compound & symmetry & case & theory & remark & result & lab value \\
\hline
InGaSe2 & P-3m1 & - & MACE-MPA-0+D3(BJ) (machine-learned potential) & without LO-TO splitting & top zone-centre optical mode 261 cm^-1 & - \\
HfNbC$_{2}$ & R-3m & Nb-site Ti, 1 in 7 & r²SCAN & - & average DOS within approximately ±0.4 eV of the Fermi level 0.276 states/eV per atom & - \\
CeFeCoP$_{2}$ & I-4m2 & - & GGA-PBEsol & - & average DOS within approximately ±0.2 eV of the Fermi level 1.272 states/eV per atom & - \\
platinum(II) sulfide (PtS) & P4$_{2}$/mmc & neutral vacant S site, under -0.75% of biaxial strain in the (001) plane, 32-atom cell & PBE0@PBE & - & calculated widest band gap in the vicinity of the Fermi level 2.181 eV; calculated occupied-unoccupied gap 2.181 eV & undoped PtS (tetragonal, B17, P42/mmc): optical gap 0.8 eV (polycrystal) \\
Hg$_{2}$AsI (11-20) & R3m & 6.7 Å film & GGA-PBEsol & - & electron affinity (EA) 3.9 eV & - \\
Ga$_{3}$AlIn$_{2}$N$_{6}$ (10-10) & P31m & 4.9 Å film & r²SCAN & - & ionization potential (IP) 5.3 eV & - \\
tantalum nitride (TaN) & P6$_{3}$/mmc & (10-10)-oriented surface, 5.1 Å film & LDA & - & average DOS within approximately ±0.2 eV of the Fermi level 0.560 states/eV per atom & - \\
Pb$_{2}$SSe (100) & P4/nmm & 4.3 Å film & HSE06@PBE & - & calculated energy gap 2.2 eV & bulk PbS0.5Se0.5 (alloy, Fm-3m): band gap 0.33 eV (300 K) \\
PdNiGeSi (010) & Pmn2$_{1}$ & 11.1 Å film & LDA & - & WF 5.0 eV & - \\
Pt2Si & P31m & Sb substituting for Si (9-fold site), 1 in 9 & GGA-PBEsol & - & lattice parameter a 6.629 Å; length of lattice vector c 3.500 Å; average distance from the dopant site to its 9 nearest neighbors 2.651 Å; volume change per atom 3.028 % & - \\
PbMgSeTe & R3m & neutral vacant Te site, 28-atom cell & GGA-PBEsol & - & calculated widest band gap in the vicinity of the Fermi level 0.442 eV; calculated occupied-unoccupied gap 0.439 eV & - \\
LaScY2O6 & Cm & - & optB88-vdW & - & calculated energy gap 3.7 eV & - \\